crystal	space group	method	volume [Å³ per atom]	measured
FeAl2O4	Fd-3m	PBEsol	9.6	volume 9.69 Å³/atom (diffraction)
chalcopyrite ZnSnP2	I-42d	PBE	23.2	-
InSb2S4Cl	C2/m, no. 12	PBE	26.0	volume 24.32 Å³/atom (293 K, diffraction)
trigonal tellurium	-	HSE06	35.8	volume 34.00 Å³/atom (diffraction)
HgIn2S4	Fd-3m	vdW-DF-cx	23.2	volume 22.57 Å³/atom (diffraction)
NiAs-type nickel monosulfide	-	PBE+U	15.2	volume 13.60 Å³/atom (diffraction)
neodymium tetraboride (NdB4)	P4/mbm, no. 127	B3LYP	10.9	volume 10.56 Å³/atom (diffraction)
thallium titanyl phosphate (TlTiO(PO4))	Pna21, no. 33	PBE	14.4	volume 13.72 Å³/atom (293 K, diffraction)
wurtzite CdSe	P63mc	PBE	29.7	volume 28.05 Å³/atom (diffraction)
double perovskite strontium aluminum niobate	-	B3LYP	12.0	-
BaCuSeF	P4/nmm, no. 129	RPBE	21.9	-
kagome Fe3Sn2	R-3m, no. 166	vdW-DF2	17.9	-
tetragonal palladium(II) sulfide	-	PET-OMat (a learned potential that was trained on PBE), at its own relaxed structure and not DFT's	17.7	volume 17.08 Å³/atom (diffraction)
HoIr	Pm-3m, no. 221	r2SCAN	19.5	volume 19.36 Å³/atom (diffraction)
GaNb4S8	F-43m	LDA	18.3	volume 19.14 Å³/atom (293 K, diffraction)
Ni2TiAl	Fm-3m, no. 225	PET-OMATPES (a learned potential that was trained on r²SCAN), at its own relaxed structure and not DFT's	12.5	-